Relaxed structures from a DFT study of Gd on In's site in ZnInGaO4 (R3m); ordered model, neutral

They can include metastable forms, forms that only their symmetry keeps from distorting, and reference structures, such as a clean host or a free molecule. Many lattices were held, and may come from another functional.

A supercell with the defect (9 Ga, 1 Gd, 8 In, 36 O and 9 Zn atoms), relaxed in r2SCAN:
63
Lattice="-4.9757 -8.6182 0 -9.9514 0 0 3.3171 -3.8303 -8.603" pbc="T T T"
Zn -8.29 -12.441 -8.595
Zn -9.945 -9.576 -8.595
Zn -8.292 -6.699 -8.594
Zn 0.004 -3.83 -8.594
O -4.979 -10.53 -8.057
O -6.633 -7.664 -8.057
O -3.308 -7.655 -8.065
O -0.007 -7.655 -8.052
O -1.657 -4.796 -8.052
O -1.658 -10.565 -8.029
O -8.286 -10.529 -8.046
O -5.004 -4.77 -8.029
O 1.688 -4.77 -8.023
Ga -11.611 -10.505 -6.082
Ga -8.288 -10.532 -6.078
Ga -4.98 -10.532 -6.084
O -9.94 -9.572 -6.125
O -6.633 -9.576 -6.085
O -3.331 -9.571 -6.124
Ga -9.953 -7.663 -6.072
Ga -6.634 -7.666 -6.084
Ga -3.317 -7.661 -6.083
O -8.293 -6.72 -6.125
O -4.977 -6.719 -6.124
O -1.66 -6.705 -6.079
Ga -8.32 -4.805 -6.075
Ga -4.951 -4.804 -6.082
Ga -1.66 -4.79 -6.072
O -3.307 -3.825 -6.125
O -0.013 -3.824 -6.125
O -6.637 -3.833 -5.876
O -11.606 -10.378 -4.151
O -4.839 -4.863 -4.151
O -9.947 -7.666 -4.117
O -6.638 -7.652 -4.129
O -3.32 -7.663 -4.125
O -8.43 -4.868 -4.144
O -1.66 -4.783 -4.117
O -3.323 -1.92 -4.127
O 0.007 -1.924 -4.129
Gd -6.634 -3.831 -3.219
In -6.635 -9.577 -3.077
In -11.612 -6.705 -3.054
In -13.277 -9.555 -3.034
In -9.937 -9.553 -3.018
In -8.304 -6.727 -3.017
In -4.962 -6.721 -3.034
In -9.977 -3.829 -3.017
In -3.289 -3.831 -3.018
O -11.613 -8.608 -1.962
O -8.271 -8.629 -1.968
O -4.986 -8.625 -1.994
O -9.962 -5.753 -1.973
O -6.628 -5.791 -1.98
O -3.308 -5.755 -1.962
O -4.934 -2.85 -1.993
O -8.33 -2.846 -1.981
O -1.656 -2.85 -1.968
Zn -4.977 -8.618 -0.043
Zn -9.953 -5.745 -0.01
Zn -6.634 -5.748 -0.014
Zn -8.296 -2.869 -0.014
Zn -4.969 -2.868 -0.03

A supercell with the defect (25 Ga, 1 Gd, 24 In, 100 O and 25 Zn atoms), relaxed in r2SCAN:
175
Lattice="-8.2929 -4.7879 8.603 0 9.5758 8.603 -8.2929 4.7879 -8.603" pbc="T T T"
Ga -9.981 3.814 -6.07
Ga -6.606 3.814 -6.07
Ga -8.293 6.736 -6.07
O -8.293 4.788 -5.864
O -10.094 3.748 -4.141
O -6.493 3.748 -4.141
O -8.293 6.867 -4.141
Gd -8.293 4.788 -3.213
In -13.276 1.911 -3.038
In -9.971 1.88 -3.024
In -6.615 1.88 -3.024
In -3.311 1.911 -3.038
In -11.651 4.788 -3.024
In -4.936 4.788 -3.024
In -9.972 7.695 -3.024
In -6.614 7.695 -3.024
In -8.293 10.541 -3.038
O -8.293 2.816 -1.991
O -11.627 2.863 -1.968
O -4.96 2.863 -1.968
O -10.001 5.773 -1.991
O -6.586 5.773 -1.991
O -8.293 8.637 -1.968
Zn -13.27 -0.001 0.002
Zn -3.317 -0.001 0.002
Zn -11.612 2.871 -0.001
Zn -8.293 2.864 -0.025
Zn -4.974 2.871 -0.001
Zn -1.658 2.872 0.002
Zn -9.959 5.75 -0.025
Zn -6.627 5.75 -0.025
Zn -8.293 8.62 -0.001
Zn -6.634 11.492 0.002
O -8.293 4.788 0.533
O -13.27 1.914 0.553
O -9.952 1.91 0.551
O -6.634 1.91 0.551
O -3.316 1.914 0.553
O -11.615 4.79 0.551
O -4.971 4.79 0.551
O -9.956 7.663 0.551
O -6.63 7.663 0.551
O -8.293 10.535 0.553
Ga -11.603 -0.959 2.532
Ga -8.293 -0.961 2.525
Ga -4.983 -0.959 2.532
O -13.251 0.008 2.491
O -9.948 -0.001 2.505
O -6.639 -0.001 2.505
O -3.335 0.008 2.491
Ga -13.26 1.92 2.527
Ga -9.948 1.915 2.522
Ga -6.638 1.915 2.522
Ga -3.326 1.92 2.527
O -14.911 2.884 2.491
O -11.604 2.876 2.505
O -8.293 2.875 2.501
O -4.983 2.876 2.505
O -1.675 2.884 2.491
Ga -14.925 4.795 2.532
Ga -11.609 4.791 2.522
Ga -8.293 4.788 2.51
Ga -4.977 4.791 2.522
Ga -1.661 4.795 2.532
O -13.267 5.749 2.505
O -9.95 5.744 2.5
O -6.637 5.744 2.5
O -3.319 5.749 2.505
Ga -13.271 7.662 2.525
Ga -9.954 7.658 2.522
Ga -6.632 7.658 2.522
Ga -3.315 7.662 2.525
O -11.613 8.615 2.505
O -8.293 8.61 2.505
O -4.973 8.615 2.505
Ga -11.615 10.528 2.532
Ga -8.293 10.524 2.527
Ga -4.971 10.528 2.532
O -9.953 11.471 2.491
O -6.633 11.471 2.491
O -11.588 -0.96 4.487
O -8.293 -0.958 4.48
O -4.999 -0.96 4.487
O -13.265 1.917 4.48
O -9.948 1.914 4.475
O -6.638 1.914 4.475
O -3.321 1.917 4.48
O -14.918 4.809 4.487
O -11.61 4.791 4.475
O -8.293 4.788 4.469
O -4.977 4.791 4.475
O -1.668 4.809 4.487
O -13.269 7.661 4.48
O -9.954 7.658 4.475
O -6.632 7.658 4.475
O -3.317 7.661 4.48
O -11.624 10.515 4.487
O -8.293 10.529 4.48
O -4.962 10.515 4.487
In -11.603 2.877 5.548
In -8.293 2.875 5.546
In -4.983 2.877 5.548
In -9.949 5.744 5.546
In -6.637 5.744 5.546
In -8.293 8.61 5.548
In -8.293 -2.871 5.551
In -9.941 0 5.56
In -6.646 0 5.56
In -13.264 5.755 5.56
In -3.323 5.755 5.56
In -14.926 8.617 5.551
In -11.616 8.609 5.56
In -4.971 8.609 5.56
In -1.66 8.617 5.551
O -9.941 -1.918 6.63
O -6.645 -1.918 6.63
O -11.585 0.968 6.624
O -8.293 0.965 6.618
O -5.001 0.968 6.624
O -13.247 3.847 6.624
O -9.947 3.833 6.612
O -6.639 3.833 6.612
O -3.339 3.847 6.624
O -14.924 6.713 6.63
O -11.604 6.699 6.618
O -8.293 6.698 6.612
O -4.983 6.699 6.618
O -1.662 6.713 6.63
O -9.955 9.549 6.624
O -6.631 9.549 6.624
O -13.276 9.568 6.63
O -3.31 9.568 6.63
Zn -6.636 -1.915 8.605
Zn -11.604 0.96 8.598
Zn -8.293 0.963 8.591
Zn -4.983 0.961 8.598
Zn -13.263 3.834 8.598
Zn -9.948 3.832 8.585
Zn -6.638 3.832 8.585
Zn -3.323 3.835 8.598
Zn -11.605 6.7 8.591
Zn -8.293 6.699 8.585
Zn -4.981 6.7 8.591
Zn -1.659 6.704 8.605
Zn -9.952 9.569 8.598
Zn -6.634 9.569 8.598
O -8.293 -2.906 9.188
O -9.945 0.003 9.158
O -6.642 0.003 9.158
O -11.603 2.877 9.157
O -8.293 2.876 9.16
O -4.983 2.877 9.157
O -13.262 5.75 9.158
O -9.948 5.743 9.16
O -6.638 5.743 9.16
O -3.324 5.75 9.158
O -14.956 8.634 9.188
O -11.611 8.61 9.158
O -8.293 8.61 9.157
O -4.975 8.61 9.158
O -1.63 8.634 9.188
O -8.293 0.959 11.12
Ga -8.293 2.873 11.131
O -9.95 3.831 11.121
O -6.636 3.831 11.121
Ga -9.951 5.745 11.131
Ga -6.635 5.745 11.131
O -11.609 6.702 11.12
O -8.293 6.701 11.121
O -4.978 6.702 11.12
O -8.293 2.873 13.088
O -9.952 5.745 13.088
O -6.635 5.745 13.088
O -8.293 4.788 15.212
Zn -8.293 4.788 17.163

A supercell with the defect (9 Ga, 1 Gd, 8 In, 36 O and 9 Zn atoms), relaxed in HSE06:
63
Lattice="-4.9688 -8.6062 0 -9.9376 0 0 3.3125 -3.825 -8.6122" pbc="T T T"
Zn -8.28 -12.425 -8.611
Zn -9.933 -9.562 -8.611
Zn 1.656 -6.69 -8.61
Zn 0.002 -3.825 -8.61
O -4.973 -10.516 -8.057
O -6.626 -7.653 -8.057
O -3.306 -7.645 -8.066
O -0.007 -7.645 -8.052
O -1.656 -4.789 -8.052
O -8.277 -10.515 -8.047
O -1.657 -10.548 -8.027
O -4.996 -4.765 -8.027
O 1.682 -4.765 -8.022
Ga -11.596 -10.49 -6.082
Ga -8.278 -10.517 -6.08
Ga -4.975 -10.517 -6.086
O -9.928 -9.558 -6.12
O -6.626 -9.563 -6.088
O -3.328 -9.557 -6.12
Ga -9.94 -7.652 -6.074
Ga -6.627 -7.656 -6.085
Ga -3.314 -7.651 -6.085
O -8.283 -6.71 -6.119
O -4.972 -6.711 -6.12
O -1.66 -6.696 -6.081
Ga -8.309 -4.798 -6.076
Ga -4.945 -4.798 -6.082
Ga -1.659 -4.784 -6.075
O -3.303 -3.82 -6.12
O -0.015 -3.819 -6.12
O -6.628 -3.827 -5.886
O -11.592 -10.372 -4.152
O -4.84 -4.853 -4.152
O -9.936 -7.654 -4.118
O -3.316 -7.652 -4.125
O -6.629 -7.644 -4.13
O -8.412 -4.856 -4.146
O -1.659 -4.779 -4.118
O -3.318 -1.916 -4.128
O 0.003 -1.919 -4.13
Gd -6.626 -3.826 -3.221
In -6.627 -9.564 -3.081
In -11.597 -6.696 -3.059
In -13.26 -9.543 -3.044
In -9.925 -9.541 -3.03
In -8.293 -6.717 -3.028
In -4.956 -6.712 -3.044
In -9.964 -3.825 -3.028
In -3.287 -3.826 -3.03
O -11.597 -8.598 -1.977
O -8.264 -8.616 -1.983
O -4.978 -8.612 -2.003
O -6.62 -5.783 -1.995
O -9.948 -5.744 -1.986
O -3.306 -5.746 -1.976
O -8.319 -2.843 -1.995
O -4.928 -2.846 -2.007
O -1.655 -2.849 -1.983
Zn -4.971 -8.606 -0.043
Zn -9.941 -5.738 -0.015
Zn -6.626 -5.741 -0.02
Zn -8.286 -2.866 -0.02
Zn -4.964 -2.865 -0.034

A supercell with the defect (9 Ga, 1 Gd, 8 In, 36 O and 9 Zn atoms), relaxed in PBEsol:
63
Lattice="-4.9748 -8.6167 0 -9.9497 0 0 3.3166 -3.8296 -8.5971" pbc="T T T"
Zn -8.289 -12.439 -8.588
Zn -9.944 -9.573 -8.588
Zn -8.292 -6.698 -8.585
Zn 0.002 -3.83 -8.586
O -4.979 -10.527 -8.055
O -6.632 -7.663 -8.054
O -3.309 -7.653 -8.06
O -1.661 -10.565 -8.024
O -8.285 -10.526 -8.043
O -0.01 -7.652 -8.049
O -5.006 -4.77 -8.024
O -1.658 -4.798 -8.049
O 1.689 -4.768 -8.016
Ga -11.61 -10.502 -6.077
Ga -8.288 -10.53 -6.073
Ga -4.98 -10.53 -6.08
O -9.939 -9.57 -6.125
O -6.633 -9.575 -6.078
O -3.333 -9.57 -6.121
Ga -9.953 -7.661 -6.067
Ga -6.634 -7.665 -6.079
Ga -3.318 -7.661 -6.078
O -8.293 -6.72 -6.124
O -4.978 -6.72 -6.12
O -1.661 -6.705 -6.071
Ga -8.32 -4.804 -6.069
Ga -4.95 -4.805 -6.077
Ga -1.661 -4.79 -6.067
O -3.306 -3.824 -6.126
O -0.016 -3.823 -6.125
O -6.636 -3.832 -5.851
O -11.604 -10.374 -4.148
O -9.946 -7.666 -4.11
O -3.322 -7.663 -4.118
O -6.639 -7.649 -4.122
O -8.432 -4.868 -4.141
O -4.837 -4.862 -4.148
O -1.662 -4.781 -4.11
O -3.326 -1.921 -4.121
O 0.006 -1.926 -4.122
Gd -6.635 -3.831 -3.237
In -6.635 -9.575 -3.075
In -11.612 -6.705 -3.051
In -13.276 -9.556 -3.029
In -9.937 -9.553 -3.011
In -8.303 -6.725 -3.01
In -4.964 -6.719 -3.029
In -9.976 -3.829 -3.01
In -3.291 -3.83 -3.011
O -11.613 -8.608 -1.959
O -8.27 -8.628 -1.963
O -4.987 -8.624 -1.99
O -9.962 -5.752 -1.971
O -6.629 -5.777 -1.982
O -3.31 -5.754 -1.959
O -8.318 -2.853 -1.982
O -4.946 -2.857 -1.996
O -1.658 -2.848 -1.963
Zn -4.977 -8.616 -0.042
Zn -9.952 -5.744 -0.01
Zn -6.634 -5.745 -0.018
Zn -8.294 -2.87 -0.019
Zn -4.972 -2.869 -0.035
